| formula | space group | case | functional | remark | result | experimental value |
|---|---|---|---|---|---|---|
| magnesium chloride | P4₂/mnm | - | DFT-PBE | - | calculated bandgap energy 4.51 eV | MgCl2 (R-3m): band gap = 9.2 eV |
| RbInVO4 | Imm2 | - | PBE+U | - | unit-cell parameter a 5.904 Å; length of lattice vector b 9.342 Å; c lattice constant 10.65 Å | - |
| HfNb2Mo3N6 | P-6m2 | P-6m2 order with 17% unlike pairs | DFT-PBE | - | DOS within ~0.4 eV of E_F 0.472 states/eV per atom | - |
| Co2Ni3Si10 | I4/mmm | -2.25% biaxial strain in the (001) plane | DFT-PBEsol | - | (001) out-of-plane strain 2.616 % | - |
| Ba₃N | P6₃/mcm | - | AM05 | - | DOS within ~0.2 eV of E_F 0.593 states/eV per atom | - |
| Zn2SSe | Amm2 | - | rev-vdW-DF2 | - | atomic volume 20.0 Å^3/atom | - |
| antifluorite potassium telluride | - | - | PET-MAD-S 1.6 (machine-learned potential) | - | atomic volume 45.2 Å^3/atom | volume = 46.50 Å³/atom (diffraction) |
| ScLaBiRuO₆ | R3 | - | CHGNet 0.3.0 (machine-learned potential) | without LO-TO splitting | highest-frequency Γ mode without LO–TO splitting 572 cm-1 | - |
| ZrMnAu | C2/m | -3% biaxial (010) strain at constant perpendicular cell length | DFT-PBEsol | - | net magnetic moment μ 0.91 μB per atom | - |
| PtCu | Pm3̄m | - | DFT-PBE | - | atomic volume 13.8 Å^3/atom | - |
| NbTiC2 | P4/mmm | - | DFT-PBE | - | atomic volume 10.7 Å^3/atom | - |
| CoCu | P3m1 | +1.5% biaxial strain parallel to (0001) | optB88-vdW | - | atomic volume 11.5 Å^3/atom | - |
| 4H-silicon carbide | P6₃mc | - | GW (G0W0 from PBEsol) | - | calculated bandgap energy 3.13 eV | band gap = 3.26 eV (4H, below 5 K) |
| Tl₄MnO₄ | P1̄ | - | DFT-r2SCAN | - | net magnetic moment μ 0.00 μB per atom | - |
| CdZn2S2Te | Imm2 | - | DFT-PBE | - | atomic volume 24.9 Å^3/atom | - |
| La5Sb3 | P63/mcm | - | DFT-PBE | doubtful | DOS within ~0.4 eV of E_F 1.029 states/eV per atom | - |
| ScGa₃O₆ | R3 | +2.25% [112̄0] uniaxial strain | MACE-MPA-0 (machine-learned potential) | - | strain-induced change in total energy 3.543 meV per atom; uniaxial normal stress (compression negative) 4.850 GPa | - |
| HgZnSeTe | P3m1 | - | PET-MAD-S 1.6 (machine-learned potential) | - | G_Hill 19.22 GPa; Young's modulus (Voigt–Reuss–Hill average) 50.75 GPa; second-order elastic constant C11 72.12 GPa; second-order elastic constant C12 35.89 GPa; second-order elastic constant C13 28.44 GPa; second-order elastic constant C33 95.47 GPa | - |
| Pt₂GaAl₂ | P3m1 | - | MACE-MPA-0 (machine-learned potential) | - | frequency of the lowest Γ-point optical mode (negative values denote imaginary frequencies) 91.09 cm-1 | - |
| CrMoO₆ | Cmmm | - | DFT-PBE | - | ΔE_f -1.54 eV atom⁻¹ | - |
| B2 PdAl | Pm3̄m | - | MS2 | - | DOS within ~0.2 eV of E_F 0.315 states/eV per atom; mean Fermi speed 9.851 10⁵ m/s | - |
| SnSiTe | P4/nmm | +1.6% biaxial strain in the (001) plane | r²SCAN+rVV10 | - | atomic volume 25.4 Å^3/atom | - |
| Sn₂GeSiO₈ | Cmmm | +2.4% [001] uniaxial strain | WC | - | calculated bandgap energy 1.22 eV | - |
| delta′-dititanium nitride | I4₁/amd | +0.75% biaxial strain parallel to (001) | AM05 | - | DOS within ~0.2 eV of E_F 0.437 states/eV per atom; strain-induced change in total energy 2.407 meV per atom; average in-plane normal stress (+ tensile, − compressive) 3.482 GPa | - |